{"compound": "CdZn3SSe3", "space_group": "R3m, #160", "method": "PET-OMAD-S (machine-learned potential)", "bulk modulus B [GPa]": 62}
{"compound": "B2 titanium aluminide", "space_group": "Pm-3m, #221", "experimental value": "TiAl (γ, P4/mmm): formation enthalpy = -75.32 kJ/mol (300 K)", "method": "DFT (LDA)", "ΔEf [eV per atom]": -0.3}
{"compound": "NaTiAs", "space_group": "P4/nmm", "method": "DFT-PBEsol", "elastic constant C33 [GPa]": 57.98, "elastic constant C44 [GPa]": 19.86, "isotropic Poisson ratio (VRH)": 0.310, "aggregate compressional wave velocity VP [km s⁻¹]": 4.268, "transverse wave speed cT in a polycrystalline solid [km s⁻¹]": 2.241, "Debye temperature from elastic constants [K]": 272.1}
{"compound": "InGaSSe", "space_group": "P3m1, #156", "method": "PBE+D3(BJ)", "lattice constant a [Å]": 3.820, "unit-cell parameter c [Å]": 32.12, "volumetric mass density [g/cm^3]": 4.835, "⟨dNN⟩ [Å]": 2.505, "shortest Se nearest-neighbour distance [Å]": 2.487, "maximum distance from Se to its first-shell neighbors [Å]": 2.618}
{"compound": "PtAgCuAl intermetallic", "space_group": "Pmmm, #47", "system": "-1% strain applied along the [010] axis", "method": "optB88-vdW", "electronic DOS in a window of about ±0.2 eV centered on the Fermi energy [states/eV per atom]": 0.375, "Fermi-surface average of vF [10⁵ m/s]": 7.314, "energy relative to the unstrained structure [meV/atom]": 0.251, "uniaxial tensile stress (negative in compression) [GPa]": -0.551}
{"compound": "Cs2Sn2Cl3I3", "space_group": "Pmmm, #47", "method": "HSE06@PBE", "remark": "doubtful: the step to a band edge, which was taken from another method's bands, may not hold here", "calculated energy band gap [eV]": 0.8}
{"compound": "rock-salt VC", "space_group": "Fm-3m", "experimental value": "volume = 9.14 Å³/atom (diffraction)", "method": "GFN1-xTB (tight binding)", "volume [Å³ per atom]": 9}
{"compound": "MnFe2Ni9 intermetallic", "space_group": "P4/mmm, #123", "system": "+3% biaxial strain parallel to (110)", "method": "DFT-r2SCAN", "electronic DOS in a window of about ±0.4 eV centered on the Fermi energy [states/eV per atom]": 0.552, "spin polarization ratio near the Fermi energy [%]": -46.29, "maximum local spin moment [μ_B]": 3.676}
{"compound": "rocksalt lithium bromide", "space_group": "Fm-3m, #225", "experimental value": "band gap = 7.6 eV", "method": "GW (G0W0 from PBE)", "calculated minimum direct band gap [eV]": 7.266}
{"compound": "Ta3Ni20B6 (tantalum nickel boride)", "space_group": "Fm-3m, #225", "method": "DFT-PBE", "ΔEf [eV per atom]": -0.4}
{"compound": "FeSi-type manganese monosilicide", "system": "biaxially strained by -1.5% in the (001) plane, cell otherwise fixed", "experimental value": "unstrained MnSi (cubic B20, P213): ordered moment = 0.4 μB (for Mn, helimagnetic ordered state)", "method": "DFT-PBEsol", "electronic DOS in a window of about ±0.2 eV centered on the Fermi energy [states/eV per atom]": 0.675, "spin polarization ratio near the Fermi energy [%]": -38.77, "maximum local spin moment [μ_B]": 0.918}
{"compound": "LaYAl2O6", "space_group": "R32", "method": "vdW-DF-C09", "remark": "doubtful", "hole eff. mass (directional harmonic avg.) [mₑ]": 0.985}
{"compound": "tetrairon nitride", "space_group": "Pm-3m, #221", "system": "lattice parameters set to V4N values", "experimental value": "unstrained Fe4N (Pm-3m): saturation moment per atom = 1.8 μB (approximate, magnetometer)", "method": "revTPSS", "net spin moment [μ_B/atom]": 2.1}
{"compound": "ZrTiSiGe", "space_group": "Pmmm, #47", "method": "PW91", "electronic DOS in a window of about ±0.2 eV centered on the Fermi energy [states/eV per atom]": 0.525}
{"compound": "Bi3Sb", "space_group": "Cm", "system": "+2.25% uniaxial strain along [100]", "method": "optB88-vdW", "remark": "doubtful", "electronic DOS in a window of about ±0.2 eV centered on the Fermi energy [states/eV per atom]": 0.096}
{"compound": "Hf2Zr6Co3Ni intermetallic", "space_group": "C222, #21", "method": "DFT-PBE", "ΔEf [eV per atom]": -0.3}